Compound	Symmetry	Method	Volume [Å³ per atom]	experimental value
trigonal Al₂GaIn₉Se₁₂	P31m	MACE-MPA-0+D3(BJ) (machine-learned potential)	28.9	-
rock-salt SnSe	Fm-3m	PBEsol	26.3	volume = 27.27 Å³/atom (diffraction)
orthorhombic ordered Sn₀.₅Si₀.₅O₂	Cmmm	PBEsol	9.9	-
monoclinic Cu₂Pt	P2₁/m	r²SCAN	13.0	-
B20 GeRh	P2₁3	PBEsol	14.4	GeRh (Pnma): volume = 15.01 Å³/atom (diffraction)
tetragonal perovskite BaO₃Ti	-	PET-MAD-S 1.6+D3(BJ) (machine-learned potential)	12.8	volume = 12.81 Å³/atom (298 K, diffraction)
B1 PbS	-	PET-MAD-S 1.6 (machine-learned potential)	26.8	volume = 26.06 Å³/atom (250 K, diffraction)
monoclinic Al₂Cu₃	C2/m	MACE-MPA-0 (machine-learned potential)	13.0	-
monoclinic BaO₆PbSnTi	Pm	optB86b-vdW+U	13.5	-
delafossite CoO₂Pd	-	MACE-MPA-0 (machine-learned potential)	11.0	-
orthorhombic Ga₂LaNi	Cmmm	PBE	20.1	-
orthorhombic Cs₂Pd₃S₄	Fmmm	PET-MAD-S 1.6 (machine-learned potential)	26.8	Cs2Pd3S4 (C2/m): volume = 25.94 Å³/atom (diffraction)
triclinic Co₂CuNaO₄	P1̄	r²SCAN	9.1	-
CuAu-ordered Al₀.₅In₀.₅As	-	PBE+D3	26.2	-
CsCl-type RuSi	-	PBE	12.6	-
GaAlP2	Pmc21	PBEsol	20.3	-